reidite (ZrSiO4) in I41/a, -0.5% biaxial strain in the (001) plane / SevenNet-0+D3(BJ) (machine-learned potential) / volume 9.9 Å³ per atom [experimental value: unstrained ZrSiO4 (I41/a): volume 9.81 Å³/atom (diffraction)]
WOs₂Al in Fm3̄m, #225 / DFT (PBE) / volume 14.6 Å³ per atom
HgSnS₃ in R3̄, #148 / PBE+D3(BJ) / volume 22.6 Å³ per atom
AlBP2 in R3m / PBE+D3 / volume 15.9 Å³ per atom
KBe₂BO₃F₂ in R32, #155, uniaxially strained by +0.8% along [112̄0] / PET-OMat-S (machine-learned potential) / volume 12.5 Å³ per atom [experimental value: unstrained KBe2BO3F2 (R32): volume 11.78 Å³/atom (diffraction)]
TaNb₃Se₆ in Pm, #6, +1% (001) biaxial strain / DFT (PBEsol) / volume 19.7 Å³ per atom
gold (Au) / DFT (PBE) / volume 17.9 Å³ per atom [experimental value: volume 16.88 Å³/atom (293 K, diffraction)]
Li₄WO₄ in I4/m, #87 / PET-OMat-S (machine-learned potential) / volume 10.7 Å³ per atom
ScZnTlC₂ in P4̄m2, #115, under 20 GPa / DFT-LDA / volume 13.5 Å³ per atom
Mg₃Ti₂O₇ in Cmc2₁, #36 / r2SCAN meta-GGA / volume 10.1 Å³ per atom
ε-nickel nitride / PET-OMat-S (machine-learned potential) / volume 9.8 Å³ per atom
LaRu₂Ge₂ in I4/mmm, #139, +1% (110) biaxial strain / MACE-MPA-0 (machine-learned potential) / volume 19.6 Å³ per atom
CuBiOTe in P4/nmm, +1.5% uniaxial strain along [001] / DFT (PBE) / volume 20.2 Å³ per atom
SnSiO₄ in Cmmm, #65 / LAK / volume 10.0 Å³ per atom
boron phosphide (BP) in P6̄m2, #187 / SevenNet-l3i5 (machine-learned potential) (remark: doubtful: it relaxed to a cell whose proportions differ from the given one's by over 8%) / volume 10.9 Å³ per atom [experimental value: BP (F-43m): volume 11.68 Å³/atom (diffraction)]
Ga₃PAs₂ in P3m1, #156, +0.5% (0001) biaxial strain / GFN1-xTB (tight binding) / volume 23.6 Å³ per atom
W₃SnSSe₇ in P3m1, #156 / GFN1-xTB (tight binding) (remark: doubtful: it relaxed to a cell whose proportions differ from the given one's by over 8%) / volume 18.8 Å³ per atom
Sn₂Ge₃Pb₃ in P3m1, #156 / MACE-MPA-0 (machine-learned potential) / volume 33.2 Å³ per atom
NiCu₈Al₃ in I4̄m2, #119 / DFT (PBEsol) / volume 11.9 Å³ per atom
NaCuF2 in P4/mmm / PBE+D3(BJ) / volume 11.9 Å³ per atom
GeSi₃ in R3m, #160 / GFN1-xTB (tight binding) / volume 22.5 Å³ per atom
MgZnNBr in R3m, #160, under 0.5 GPa / RPBE+D3 / volume 15.5 Å³ per atom
defect chalcopyrite cadmium gallium selenide, +3% (001) biaxial strain / DFT (PBEsol) / volume 25.8 Å³ per atom [experimental value: unstrained CdGa2Se4 (I-4): volume 25.28 Å³/atom (diffraction)]
TaWCo6 in P4/mmm / WC / volume 11.4 Å³ per atom
cubic strontium zirconate / PET-MAD-S 1.6 (machine-learned potential) / volume 14.2 Å³ per atom [experimental value: SrZrO3 (Pnma): volume 13.79 Å³/atom (diffraction)]
CZTSe (Cu₂ZnSnSe₄) in I4̄2m, #121 / DFT (PBEsol) / volume 22.7 Å³ per atom [experimental value: volume 22.93 Å³/atom (diffraction)]
In₂GaAl₂As₅ in R3m, #160, -3% (112̄0) biaxial strain / PBE+D3(BJ) / volume 24.2 Å³ per atom
GaAlPSb in R3m, #160, +3% (101̄0) biaxial strain / DFT (PBEsol) / volume 25.3 Å³ per atom
TiGe in F4̄3m, #216 / DFT (PBEsol) / volume 23.9 Å³ per atom
bismuth ferrite (BiFeO₃) in R3m, #160 / DFT (PBE) (remark: not the ground state) / volume 12.6 Å³ per atom [experimental value: BiFeO3 (R3c): volume 12.46 Å³/atom (298 K, diffraction)]
scandium aluminate (ScAlO₃) in I4/mcm, #140, under 16 GPa / WC / volume 8.8 Å³ per atom [experimental value: ScAlO3 (Pnma) at ambient pressure: volume 9.30 Å³/atom (293 K, diffraction)]
Al₂PAs in R3m, #160, under 4 GPa / LAK / volume 21.1 Å³ per atom